Calculated properties

When Co2LaB2 (I4/mmm, no. 139) is calculated with GGA-PBEsol, the E_form is -0.52 eV/atom. We ran PET-OMAD-S (machine-learned potential) on a neutral B interstitial (B_i) in Al12W (Im-3, no. 204) (26-site supercell, μ_Al at the Al-rich limit) and found that its ΔEf is 0.84 eV. We ran GFN1-xTB (tight binding) on a neutral Nb vacancy defect (Vac_Nb) in MoNbSSe3 (P3m1, no. 156) (24-atom host supercell) (remark: doubtful: it relaxed to a cell whose proportions differ from the given one's by over 8%) and found that its density of states within about 0.4 eV of the Fermi energy is 0.597 states/eV per atom. We ran GGA-PBEsol on a (010)-oriented surface of Ge3SSeTe (Cm, no. 8) (7.9 Å thin film) and found that its surface energy per unit area is 0.30 J/m^2. When MoSSe (P-6m2, no. 187) is calculated with HSE06, the calculated max. energy gap near EF is 1.174 eV and the calculated E_LUMO − E_HOMO is 1.174 eV. Measurements on MoSSe (P3m1) find an optical gap of 1.78 eV (film, 1 layer, 0 K, photoluminescence of the neutral exciton). When AlSc2N3 (C2/c, no. 15) is calculated with PET-OMat-S (machine-learned potential), the lowest ω_opt(Γ) (< 0 if imaginary) is 46.89 1/cm. We ran LDA on a (110)-oriented surface of B2 ZnCu (12.4 Å thin film) and found that its calculated band-gap energy is 0.00 eV. Experiment gives bulk ZnCu (Pm-3m) a band gap of 0 eV (metallic, no gap). We ran r²SCAN on C at the N position (C_N) in Al2NP (R-3m, no. 166) (14.3% C doping) and found that its density of states within about 0.4 eV of the Fermi energy is 0.148 states/eV per atom. We ran LDA on Pb at the In position (Pb_In) (site 1 of 2) in Ga2InN3 (P3m1, no. 156) (1 in every 6 substituted) (remark: doubtful) and found that its net spin magnetic moment per cell is 0.123 μB and its largest single-site spin moment (m_max) is 0.019 μB. We ran GGA-PBEsol on Ga substituting for Si (site 2 of 2) in Ge7Si (P3m1) (1 in 6) and found that its energy of substitution is 0.10 eV. We ran rSCAN on Sn2Ge6S3Se5 (Pm, no. 6) (remark: doubtful: it includes the strain energy of another functional's geometry) and found that its E_form is -0.27 eV/atom. We ran PET-OMat-S (machine-learned potential) on the (11-20) surface of MoP (P-6m2) (9.7 Å film) and found that its surface energy per unit area is 2.29 J/m^2. When a (11-20)-oriented surface of Sn2NiPtZr2 (R3m, no. 160) (8.9 Å thin film) is calculated with GGA-PBE, the E_vac − EF is 4.04 eV. When a (11-20)-oriented surface of HgCdTe2 (P3m1, no. 156) (6.9 Å thin film) is calculated with GGA-PBE (remark: doubtful: it includes the strain energy of another functional's geometry), the surface energy per unit area is 0.19 J/m^2. When a (100)-oriented slab of SnGeSiN4 (approximately 14 Å thick, indexed in the ordered unit cell, with Hf on the outermost Sn sites) is calculated with GGA-PBE, the E_vac − EF is 4.23 eV. We ran GGA-PBEsol on a (110)-oriented slab of NiHfSi (ca. 10 Å thick, in the ordered crystal's own setting) and found that its a is 4.045 Å, its unit cell dimension b is 5.720 Å, its average distance from each atom to its closest neighbor is 2.405 Å and its z_max − z_min of the atomic positions is 8.162 Å. We ran GGA-PBE on Co at the Pd position (Co_Pd) in Ga2PdLi (Fm-3m, no. 225) (1 in every 8 substituted) (remark: doubtful: it includes the strain energy of another functional's geometry) and found that its energy of substitution is 0.81 eV. When a (110)-oriented surface of CoOsSb4 (P2/m, no. 10) (8.5 Å thin film) is calculated with LDA, the surface energy per unit area is 1.16 J/m^2. We ran GGA-PBEsol on Ni3CoSi4 (Pm, no. 6) (with +2% equibiaxial strain parallel to (100) in the ordered crystal's frame) and found that its a is 5.041 Å, its unit cell dimension b is 3.304 Å and its unit cell dimension c is 5.738 Å. We ran GGA-PBEsol on Mg3TeSe2 (Cmc21, no. 36) and found that its longitudinal wave velocity of the polycrystalline aggregate is 4.191 km/s, its transverse sound velocity vt of the polycrystalline aggregate is 1.945 km/s and its θD from the mean sound velocity is 213.9 K. We ran PET-OMat-S (machine-learned potential) on B6N3As2P (P31m, no. 157) and found that its Hill-averaged shear modulus GH is 116.0 GPa, its modulus of elasticity (Hill average) is 288.4 GPa, its Γ-point frequency of the computational cell's topmost phonon branch is 925.4 1/cm and its energy relative to the composition-weighted average of B2NP and B2NAs in their P3m1 forms is 0.119 meV atom⁻¹. We ran WC on a (111)-oriented surface of Sn2Au (Fm-3m, no. 225) (7.7 Å thin film) and found that its calculated band-gap energy is 0.00 eV. Experiment gives bulk Sn2Au (Pbca) a band gap of 0 eV (a metal, no gap). We ran GGA-PBEsol on a (11-20)-oriented surface of Hg2CdS3 (P3m1, no. 156) (4.2 Å thin film) and found that its average distance from each atom to its closest neighbor is 2.451 Å, its slab thickness between the outermost nuclei is 2.473 Å and its shortest nearest-neighbor distance is 2.450 Å. When a neutral Cr antisite on the Ti site (Cr_Ti) (site 2 of 2) in CrTi3N4 (P4/mmm, no. 123) (32-atom simulation cell, with respect to the elemental phases) is calculated with r²SCAN, the ΔEf is 2.41 eV.